At the PET-OMat-S (machine-learned potential) level, Ni$_{2}$SrSi (Pmmn) shows an enthalpy of formation of -0.49 eV/atom.
According to r2SCAN+rVV10, a free-standing 2D crystal of Cr$_{2}$MnO$_{8}$ (P$\bar{3}$) (1L nanosheet) has a total magnetic moment per atom of 0.27 μB/atom.
At the sX-LDA level, a (001) surface slab of Ga$_{6}$Ir$_{4}$Y (≈9-Å-thick layer, indices in the ordered crystal's lattice basis) shows a calculated bandgap of 0.00 eV.
At the HSE06 level, GaCoRuTa (F$\bar{4}$3m) (remark: doubtful: it includes the strain energy of another functional's geometry) shows an enthalpy of formation of -0.56 eV/atom.
At the PET-OMat-S (machine-learned potential) level, Ag$_{3}$Co$_{5}$ (Cmmm) shows an enthalpy of formation of 0.41 eV/atom.
According to r2SCAN+D4, a neutral lithium-on-silicon antisite in BaLi$_{2}$SiTe$_{4}$ (I$\bar{4}$2m) (32-atom host supercell) (remark: doubtful: the moment doesn't fit the electron count, so bands are partly filled on this k-mesh) has a calculated largest E$_{g}$ near the Fermi energy of 1.224 eV and a calculated occupied-unoccupied gap of 0.000 eV.
At the r2SCAN level, Ta2CrS5Se (Cm) shows a density of electronic states g(E) within roughly 0.4 eV on either side of the Fermi level of 0.294 states/eV per atom, a spin polarization around the Fermi energy of -96.52 % and a largest atomic spin magnetic moment of 2.260 Bohr magnetons.
According to HSE06, Ir$_{6}$Ti$_{6}$Zr$_{5}$Y (P$\bar{1}$) (widely separated impurity pair) (remark: doubtful: it includes the strain energy of another functional's geometry) has a defect pairing energy (negative when pairing is favourable) of 0.026 eV.
At the HSEsol level, the (110) surface of LiScPdGe (F-43m) (8.8 Å film) (remark: doubtful: it includes the strain energy of another functional's geometry) shows a surface energy γ of 1.28 J/m².
According to HSE06, InAl$_{2}$Cu$_{3}$Ag$_{6}$ (C2/m) (remark: doubtful: it includes the strain energy of another functional's geometry) has an enthalpy of formation of -0.02 eV/atom.
At the SevenNet-0 (machine-learned potential) level, a neutral vacancy on the germanium sublattice (site 1 of 2) in ordered Sn$_{0.25}$Si$_{0.25}$Ge$_{0.5}$ (Pmc2$_{1}$) (32-atom cell, μ$_{i}$ = μ$_{i}$(pure element)) shows a defect formation enthalpy ΔH$_{f}$ of 1.33 eV.
At the r2SCAN0 level, K2NaCuF6 (Fm-3m) shows a calculated occupied-unoccupied gap of 5.567 eV and a largest atomic spin magnetic moment of 1.297 Bohr magnetons.
According to DD-RSH-CAM, TaBaSbO$_{6}$ (P312) has a calculated bandgap of 6.05 eV.
At the BEEF-vdW level, Fe4PdNi5 (Pmmm) shows a total magnetic moment per atom of 1.44 μB/atom.
At the v2-sregTM level, a (100) film of NbPd (about 9 Å thick (on the ordered crystal's own axes), with Hf for the outermost Nb) shows a work function Φ of 4.28 eV.
At the r2SCAN level, a neutral vacancy on the bismuth sublattice (site 2 of 2) in Bi$_{2}$Mg$_{2}$RbCs (P4mm) (48-atom host supercell) shows a mean radial displacement of the defect's first coordination shell (positive outward) of -0.044 Å and a maximum host-atom displacement Δr$_{max}$ of 0.182 Å.
According to PBEsol+DMFT, Na6CrFeSi2C2O14 (Pm) (remark: not the ground state) has a maximum long-time d-shell magnetic moment in the paramagnetic phase of 4.753 Bohr magnetons and a maximum instantaneous local moment of a d shell of 4.776 Bohr magnetons.
At the HSE06 level, ScSbO$_{4}$ (P2$_{1}$/c) shows an enthalpy of formation of -2.42 eV/atom.
According to r2SCAN, YAM (Y$_{4}$Al$_{2}$O$_{9}$) (P2$_{1}$/c) has a direction-averaged optical dielectric constant of 3.431 and a polarization-averaged long-wavelength refractive index of 1.852. In experiments on Y4Al2O9 (phase not stated), the refractive index is 1.76 (sputtered film, visible range).
According to HSE06, a neutral vacancy on the K sublattice in potassium zinc telluride (K₂ZnTe₂) (C2/c) (simulation box of 30 atoms) has a calculated largest E$_{g}$ near the Fermi energy of 2.885 eV and a calculated occupied-unoccupied gap of 0.000 eV. Experimentally, undoped K2ZnTe2 (Ibam) has a band gap of 3.0 eV (powder, optical).
According to PBEsol, YSi$_{3}$ (I4/mmm) has a density of electronic states g(E) within roughly 0.4 eV on either side of the Fermi level of 0.369 states/eV per atom.
At the r2SCAN level, Hf substituting for Y in YScPt (P31m) (1 in 9) shows a density of electronic states g(E) within roughly 0.4 eV on either side of the Fermi level of 0.879 states/eV per atom.
At the HSE06 level, the (010) surface of Ga4AlP4Sb (Cm) (5.9 Å film) shows a mean nearest-neighbour distance of 2.373 Å, a geometric slab thickness excluding atomic radii of 4.873 Å and a min. internuclear distance of 2.312 Å.
According to v2-sregTM, the (110) surface of TiVC (I-42d) (4.8 Å film) (remark: doubtful: the cells may be in different spin or electronic states, so their differences needn't come from the stated change) has a work function Φ of 3.08 eV.